| Crystal | Symmetry | Case | experimental value | Method | Remark | Ionization potential [eV] |
|---|---|---|---|---|---|---|
| protactinium(IV) chloride | - | (001) thin film, about 8 Å thick, with I for the outermost Cl | - | DFT (r2SCAN) | doubtful: the cells may be in different spin or electronic states, so their differences needn't come from the stated change | 4.83 |
| Ba2SrSn2Sb4 | C2/m | (010) surface, 5.3 Å film | - | r2SCAN+rVV10 | - | 3.35 |
| AgSnCl3 | R-3 | (0001) surface, 12.0 Å film | - | MGGAC | - | 7.02 |
| Cd4MgS3Se2 | R3m | (11-20) facet, 8.3 Å film | - | MS0 | - | 6.06 |
| CaF2-type uranium dinitride | - | (111) facet, 9.0 Å film | - | DFT (r2SCAN) | - | 5.64 |
| barium aluminum sulfide | I422 | (100) facet, 15.3 Å film | - | PBEsol+D3(BJ) | - | 6.15 |
| potassium manganese hydride K2MnH6 | Fm-3m | (110) facet, 8.6 Å film | - | MS0 | - | 6.10 |
| CaGe2As2 | R-3m | sheet, 2 layers | - | DFT (LDA) | - | 4.10 |
| francium zinc telluride Fr2Zn2Te3 | C2/m | (010) facet, 8.9 Å film | - | DFT (r2SCAN) | doubtful: the cells may differ in a second way, such as a distortion that only some of them made, so their differences needn't come from the stated change | 4.53 |
| Pb3S2Se | P2_1/m | (010) facet, 9.0 Å film | - | DFT (r2SCAN) | doubtful: the cells may differ in a second way, such as a distortion that only some of them made, so their differences needn't come from the stated change | 4.61 |
| Sn4GeSe10 | C2/m | 2D sheet, 1 layer | - | r2SCAN+D3(BJ) | - | 6.22 |
| Sn4TiS5Se5 | - | 2D sheet | - | MS-B86bl | - | 5.96 |
| Li2CdGeS4 | Pmn21 | (010) surface, 13.6 Å film | - | DFT (r2SCAN) | - | 6.29 |
| VRb2Cl4Br2 | I4/mmm | (100) facet, 10.6 Å film | - | DFT (r2SCAN) | - | 6.42 |
| Sn2Ge3Se4Te | Cm | (010) facet, 6.1 Å film | - | DFT (PBEsol) | - | 4.57 |
| cadmium mercury sulfide CdHg2S3 | Imm2 | (010) facet, 12.4 Å film | - | vdW-DF3-opt2 | - | 5.93 |
| barium calcium zinc arsenide BaCaZnAs2 | Cmc2_1 | (110) facet, 16.7 Å film | - | HSEsol | - | 3.12 |
| Mg3S2Se | Cc | (010) surface, 18.3 Å film | - | HISS | - | 7.29 |
| L-Mg2NF | - | (110) facet, 7.4 Å film | - | HSEsol | - | 4.75 |
| germanium(II) sulfide | P6_3mc | 2D sheet, 1 layer | GeS (orthorhombic (GeS-type, Pnma)): ionisation energy = 5.7 eV (photoemission) | rev-vdW-DF2 | doubtful | 6.73 |
| Ba3SiI2 | Fddd | (010) facet, 3.5 Å film | - | HISS | - | 2.87 |
| magnesium gallium arsenide MgGaAs | C2 | (100) facet, 7.4 Å film | - | hybrid DFT (HSE06) | - | 4.67 |
| BaPo | Fm-3m | (110) surface, 10.0 Å film | - | DFT (PBEsol) | - | 3.95 |
| GaSeF | Pnnm | sheet, 1 layer | - | MS-B86bl | - | 7.63 |
| CaSnO3 | R-3 | (10-11) surface, 4.5 Å film | CaSnO3 (Pnma): ionisation energy = 8.207 eV (film, 17 nm, in situ UPS) | DFT (LDA) | - | 4.90 |
| Ga5P4As | I-4m2 | (100) surface, 5.8 Å film | - | hybrid DFT (HSE06) | - | 5.73 |
| Ga2In3P4Sb | R3m | (11-20) facet, 8.2 Å film | - | hybrid DFT (HSE06) | - | 5.40 |
| Ge5Si | P2_1 | (100) facet, 11.8 Å film, hydrogen-capped | - | GAM | - | 4.78 |
| IrSb2 | P21/c | (010) surface, 13.1 Å film | - | SCAN+rVV10 | - | 4.85 |
| tungsten molybdenum selenide WMo2Se6 | - | Se_Mo (q = 0) (site 1 of 2) in a sheet, 27-atom cell | - | AM05 | - | 4.89 |
| Ca2AsI | R-3m | (11-20) surface, 4.3 Å film | - | r2SCAN+rVV10 | - | 4.11 |
| BaNiF6 | R-3m | (11-20) surface, 7.3 Å film | - | hybrid DFT (HSE06) | - | 10.57 |